Computed values

Y3Zn2Ga in P4/mmm
functional: HSE06
remark: doubtful: it includes the strain energy of another functional's geometry
heat of formation: -0.50 eV per atom

Hf3ZrTi4Mn4Ru4 in P-43m
functional: r2SCAN
remark: doubtful
heat of formation: -0.39 eV per atom

SrCaMgPBi in Cmc21
functional: SevenNet-l3i5 (machine-learned potential)
heat of formation: -0.91 eV per atom

Pb4CdTe2S3 in Immm
functional: HSE06
heat of formation: -0.47 eV per atom

In3P2As in C2
functional: r2SCAN
heat of formation: -0.38 eV per atom

SrGaAlS4 in P4/nbm
functional: LAK
remark: doubtful: it includes the strain energy of another functional's geometry
heat of formation: -1.58 eV per atom

USeO5 in P21/m
functional: rVV10
heat of formation: -2.21 eV per atom
expt.: formation enthalpy = -1520 kJ/mol, or -2.251 eV/atom (298.15 K, National Bureau of Standards evaluation of thermochemical measurements)

Pd8AuIn2 in Immm
functional: PBEsol
heat of formation: -0.26 eV per atom

BaZn2SiGeO7 in P21/m
functional: PBEsol+D3(BJ)
remark: doubtful: it includes the strain energy of another functional's geometry
heat of formation: -2.19 eV per atom

NbCo3Al2 in P4/mmm
functional: HSE06
remark: doubtful: it includes the strain energy of another functional's geometry
heat of formation: -0.24 eV per atom

ordered PdSi0.5Ge2.5P2 in P1
functional: r2SCAN
heat of formation: -0.19 eV per atom

ordered LaGaTeSe0.5S0.5 in Pm
functional: PET-MAD-S 1.6+D3(BJ) (machine-learned potential)
heat of formation: -1.43 eV per atom

Ta2NbGa2 in P4/mbm
functional: r2SCAN+SOC
heat of formation: -0.37 eV per atom

Ba3Mo2O9 in R-3c
functional: r2SCAN
heat of formation: -2.83 eV per atom

Sc4WRu5 in P4/mmm
functional: OFR2
remark: doubtful: it includes the strain energy of another functional's geometry
heat of formation: -0.43 eV per atom

NiAuSn4 in P4/mmm
functional: HSE06
remark: doubtful: it includes the strain energy of another functional's geometry
heat of formation: -0.09 eV per atom